Calculated properties

Ag₇Al (P1̄) by GFN1-xTB (tight binding) (remark: without LO-TO splitting) => highest optical phonon frequency at Γ 175 cm-1
HfScIr₂ (P4₂/mmc), +1.2% uniaxial strain along [100] by r²SCAN => total energy per atom referenced to zero strain -6.521 meV per atom, longitudinal stress in uniaxial tension (+) or compression (−) -2.007 GPa
CaCO₃ (Pmmn), on the lattice of SrCO3 by r²SCAN => calculated lowest direct band-gap energy E_dir 5.048 eV
PbO₂ (I4₁/amd) by RPA@r2SCAN => ΔE relative to the rutile structure 82.10 meV per atom
Nb₈Co (I4/mmm) by OFR2 => DOS within ~0.2 eV of E_F 0.935 states/eV per atom
CdS (R3m), at 1.5 GPa by PBEsol => V/N 24.1 Å3/atom; vs experimental value: CdS (F-43m) at ambient pressure: volume 24.81 Å³/atom (diffraction)
Sc₃TeS₂ (P3̄m1), at 1 GPa by r2SCAN+D3(BJ) => V/N 21.9 Å3/atom
SrCa₃Mg₄ (P4/mmm) by r²SCAN => min. optical phonon freq. at Γ (imag. as negative) 50.31 cm-1
CdCoSe2 (P-4m2) by rVV10 (remark: not the ground state) => V/N 24.3 Å3/atom
MgHg₃Se₄ (C2/m) by GW (G0W0 from r2SCAN) => calculated electronic band gap 0.81 eV
La3NbO7 (Pnma), +1.2% biaxial strain in the (100) plane by HISS => calculated lowest direct band-gap energy E_dir 5.209 eV, m_h* (harmonic average over directions) 2.665 m_0
Rh₄Co₂In₂BC (I4/mmm) by rMGGAC => DOS within ~0.2 eV of E_F 0.452 states/eV per atom, spin polarization near the Fermi level -28.32 %, maximum spin magnetic moment on a single atom 1.571 μ_B
C₂H₆N₁₀O₂ (P1̄), -1% biaxial strain in the (001) plane by r2SCAN+D4 => total energy per atom referenced to zero strain 0.365 meV per atom, average in-plane stress (tensile positive) -0.685 GPa
HgCu₅ (P6̄2m) by PBEsol => DOS within ~0.2 eV of E_F 0.289 states/eV per atom
IrPd (I4₁/amd), on the lattice of IrNi by PBEsol => C13 463.7 GPa, C33 823.1 GPa, C44 273.5 GPa, Voigt-Reuss-Hill Poisson ratio ν_VRH 0.328, longitudinal wave velocity of the polycrystalline aggregate 6.677 km/s, speed of sound (shear waves, polycrystal) 3.376 km/s
Hf2TiGe2 (P4/mbm) by HSE06 => V/N 17.9 Å3/atom